Calculated properties

compound & symmetry & system & functional & remark & result & measured \\
\hline
cubic CsPbF$_3$ & - & - & PET-OMAD-S (machine-learned potential) & - & wavenumber of the lowest-lying optical phonon at the Brillouin zone centre (negative if imaginary) -53.32 cm⁻¹ & - \\
CuTlO$_2$ & P4/mmm, #123 & at 12 GPa, started as P4/mmm & DFT-PBE & - & theoretical energy gap 0.00 eV & - \\
ε-NbN & P63/mmc & started as P63/mmc (form 1) & SevenNet-l3i5 (machine-learned potential) & - & enthalpy of formation -0.91 eV per atom & NbN (phase not stated): formation enthalpy -59 kcal/mol (298 K) \\
Ni$_3$PtSi$_4$ & Pm, #6 & +1.2% uniaxial strain along [001] & DFT (r2SCAN) & - & length of lattice vector a 5.224 angstrom; b-axis lattice constant 3.390 angstrom; cell parameter along the c axis 5.774 angstrom; ρ 7.852 g cm⁻³; mean NN distance 2.304 angstrom; d$_{min}$(Si–first shell) 2.241 angstrom & - \\
ZrSnGeSi$_3$N$_8$ & R3m, #160 & - & DFT-PBEsol & - & harmonic mean of the directional hole effective masses 0.530 m_0 & - \\
InGa$_4$N$_5$ & R3m, #160 & - & LAK & - & theoretical energy gap 1.20 eV & InGa4N5 (alloy, P63mc): band gap 2.58 eV (film, 51 nm, band-edge photoluminescence peak) \\
Bi$_2$Sb$_2$S$_3$Te$_2$Se & - & 2D sheet & GLLB-SC & - & electron effective mass m* 0.19 m_0 & - \\
HfTi3O8 & P2/m & -0.5% biaxial strain in the (001) plane & SevenNet-0 (machine-learned potential) & - & mean atomic volume 11.2 Å3/atom & - \\
Sc$_2$GaAlO$_6$ & Cm, #8 & -1.5% uniaxial strain along [100], other dimensions held & DFT-PBEsol & - & electron effective mass m* 0.50 m_0 & - \\
η2-AlCu & C2/m & +2.4% uniaxial strain along [001], other dimensions held & DFT (LDA) & - & density of electronic states g(E) within roughly 0.2 eV on either side of the Fermi level 0.204 states/eV per atom; energy relative to the unstrained structure 4.809 meV/atom; σ$_{uniaxial}$ (tensile > 0) 4.813 GPa & - \\
MgZnSe$_2$ & R3m, #160 & - & SevenNet-l3i5 (machine-learned potential) & - & bulk modulus B 47 GPa & - \\
Y$_2$GeSiO$_7$ & Pm, #6 & -1% biaxial strain in the (001) plane & DFT-PBE & - & maximum distance from Y to its first-shell neighbors 2.548 angstrom; ε$_{zz}$ (z normal to the (001) plane) 0.734 % & - \\
CoNiGe$_4$ & R$\bar{3}$m, #166 & +0.5% uniaxial strain along [0001] & DFT-PBEsol & - & density of electronic states g(E) within roughly 0.2 eV on either side of the Fermi level 0.340 states/eV per atom; energy relative to the unstrained structure 0.124 meV/atom; σ$_{uniaxial}$ (tensile > 0) 0.619 GPa & - \\
rutile-type ZrO$_2$ & - & - & rSCAN & doubtful: it includes the strain energy of another functional's geometry & energy difference ΔE with respect to the P42/nmc phase 36.05 meV/atom & - \\
NbO$_2$ & C2/m, #12 & +2.25% biaxial strain in the (001) plane, other dimensions held & DFT-PBE & - & energy relative to the unstrained structure 17.28 meV/atom; avg. in-plane stress (+ = tension) 8.961 GPa & - \\
InScPI & P4mm, #99 & at 1.5 GPa & rev-vdW-DF2 & - & mean atomic volume 28.2 Å3/atom & - \\